Simulation summary

According to HSE06, rhombohedral AlB3N3P (space group R3m, No. 160) has a calculated energy band gap of 0.00 eV.
According to HISS, orthorhombic WPt2Co (space group Cmmm, No. 65) has a calculated energy band gap of 0.00 eV.
According to HSE06, rhombohedral Nb6C3N (space group R3, No. 146) has a calculated energy band gap of 0.00 eV.
At the SCAN0 level, rhombohedral K4ZnSb2 (space group R-3m, No. 166) shows a calculated energy band gap of 2.25 eV.
According to DD-RSH-CAM, LiTiRhPb (space group F-43m) (+1% uniaxial strain along [001], other dimensions held) has a calculated energy band gap of 1.20 eV.
At the PBE0 level, GeSiO4 (space group I41md) (-1% uniaxial strain along [110]) shows a calculated energy band gap of 6.05 eV.
According to HSE06, InAl3N3P (space group Amm2) (on the lattice of GaAl3N3P) has a calculated energy band gap of 0.00 eV.
At the r2SCAN level, BaLi2AlS4 (space group I222) (on the lattice of BaAg2AlS4) shows a calculated energy band gap of 0.00 eV.
At the HSE06 level, tetragonal NbRhIr2 (space group P4/mmm, No. 123) shows a calculated energy band gap of 0.00 eV.
At the HSE06 level, tetragonal BaZn2SiSn (space group I4mm, No. 107) shows a calculated energy band gap of 0.00 eV.
According to r²SCAN+SOC, monoclinic MgAg2Al2 (space group C2/m, No. 12) (under biaxial strain of +2.4% in the (001) plane) has a calculated energy band gap of 0.00 eV.
At the HSE06 level, monoclinic Mg4Pt3AuGa2 (space group C2, No. 5) (under biaxial strain of +2% in the (001) plane) shows a calculated energy band gap of 0.00 eV.
At the SOGGA level, tetragonal W2IrPt (space group P4/mmm, No. 123) shows a calculated energy band gap of 0.00 eV.
According to optB88-vdW, Pt4AgTiCu4 (space group Pmmm) (at 20 GPa) has a calculated energy band gap of 0.00 eV.
In the lab, PbSnO3 (Fd-3m) shows a band gap of 2.8 eV (powder, UV-vis diffuse reflectance). According to HSEsol, PbSnO3 (space group R-3) has a calculated energy band gap of 4.25 eV.
According to HSE06, rhombohedral Sr2BiI (space group R-3m, No. 166) (constrained to the Ca2BiI lattice) has a calculated energy band gap of 1.11 eV.
According to PBEsol+D3(BJ), LaHTe2 (space group P21/m) has a calculated energy band gap of 1.27 eV.
According to WC, cubic MgPtCuSn (space group F-43m, No. 216) has a calculated energy band gap of 0.00 eV.
When unstrained PbTe (Fm-3m) is measured, the band gap is 0.31 eV (direct). According to PBEsol, rock-salt PbTe (space group Fm-3m) (+0.75% uniaxial strain along [110]) has a calculated energy band gap of 0.59 eV.
As measured, Sn3O4 (P21/c) has a band gap of 2.46 eV (powder, nanostructure, UV-vis diffuse reflectance). According to r²SCAN+rVV10, monoclinic Sn3O4 (space group P2_1/c, No. 14) (under biaxial strain of +2.4% in the (100) plane) has a calculated energy band gap of 2.20 eV.
According to HSE06, Pb2GeO4 (space group P1) (on the lattice of SnPb2O4) has a calculated energy band gap of 2.49 eV.
At the HSE06 level, Sr4AsBiO (space group I4mm) shows a calculated energy band gap of 1.71 eV.
At the rMGGAC level, cubic SrPd4Ag (space group F-43m, No. 216) shows a calculated energy band gap of 0.00 eV.
In the lab, unstrained Cr3Si (A15, Pm-3n) shows a band gap of 0 eV (metallic, no gap). According to v2-sregTM, A15 Cr3Si ((110) plane strained biaxially by -3.6%, remaining dimensions unchanged) has a calculated energy band gap of 0.00 eV.